Simulation summary

formula  symmetry  system  method  remark  result  experimental value
GeO2  No. 96  (100)-oriented surface, thickness t = 10.0 Å  vdW-DF-cx  -  calculated band gap 2.85 eV  bulk GeO2 (rutile, P42/mnm): band gap 4.68 eV (10 K, optical absorption)
L12 MnPt3  No. 221  (111)-oriented surface, thickness t = 6.8 Å  DFT (PBE)  -  mean distance to the nearest neighbour 2.750 Å; distance between the film's outermost nuclei 4.632 Å; shortest distance between two atoms 2.729 Å  -
Zn4CdSe5  No. 119  (100)-oriented surface, thickness t = 4.1 Å  PET-MAD-S 1.6 (machine-learned potential)  -  surface energy 0.35 J/m²  -
Ga2S3  No. 44  (100)-oriented surface, thickness t = 5.4 Å  PBEsol+D3  -  ionization potential 5.95 eV  -
Ir3Ce  No. 166  -  DFT (LDA)  doubtful: the average over energy may be far from the value at the Fermi level itself, and can even change the other way  density of states within about 0.4 eV of the Fermi level 1.529 states/eV per atom  -
NbTa3  No. 225  Ti dopant on a Ta site (TiTa) (next to 4 Nb and 4 Ta), substitution level 1/24  DFT (r2SCAN)  -  lattice constant a 6.610 Å; mean distance from the doped site to its 8 nearest neighbours 2.866 Å; change in volume per atom -0.200 %  -
Al3GaP2As2  No. 6  Sn dopant on a Ga site (SnGa), substitution level 1/4  hybrid DFT (HSE06)  doubtful  net spin moment of the cell 0.000 μB; largest spin moment on one atom 0.000 μB  -
PdSe2  No. 205  (100)-oriented surface, thickness t = 12.4 Å  PET-OMat-S (machine-learned potential)  -  surface energy 0.20 J/m²  -
TaPO5  No. 129  -  DFT (PBE)  -  volume 12.3 Å³ per atom  TaPO5 (P21/c): volume 14.08 Å³/atom (diffraction)
SnGe3SeSTe2  No. 6  -  DFT (PBE)  -  shear modulus (Hill average) 16.24 GPa; Young's modulus (Hill average) 40.15 GPa; highest zone-centre vibration of the computed cell 272.0 cm⁻¹; energy of mixing from SnGe3Se2Te2 and SnGe3S2Te2 in the Pm structure 1.149 meV/atom; Poisson's ratio (Hill average) 0.236; longitudinal speed of sound in a polycrystal 2.936 km/s  -
BaH2  Pnma  (010) surface, 6.2 Å film  optB88-vdW  -  calculated smallest direct gap 2.504 eV  -
TlCr2  No. 139  -  DFT (PBE)  -  density of states within about 0.2 eV of the Fermi level 0.917 states/eV per atom; mean Fermi velocity 2.997 10⁵ m/s  -
ScGe2SbSe5  P3m1  -  rev-vdW-DF2  -  lattice constant a 3.961 Å; lattice constant c 15.98 Å; density 5.406 g/cm³; mean distance to the nearest neighbour 2.744 Å; mean spacing of the layers 15.98 Å  -
Zn2InAl3O8  P1  neutral O vacancy (site 5 of 8), 28-atom cell, from the pure elements  PBE+D3(BJ)  doubtful: it includes the strain energy of another functional's geometry  defect formation energy 4.25 eV  -
Ni2Pt2Co  No. 44  (010)-oriented surface, thickness t = 7.2 Å  PW91  -  net moment 0.79 μB per atom  -
GaInO3  No. 161  -  DFT (LDA)  -  calculated band gap 1.67 eV  GaInO3 (β-Ga2O3 type, C2/m): band gap 3.3 eV (approximate)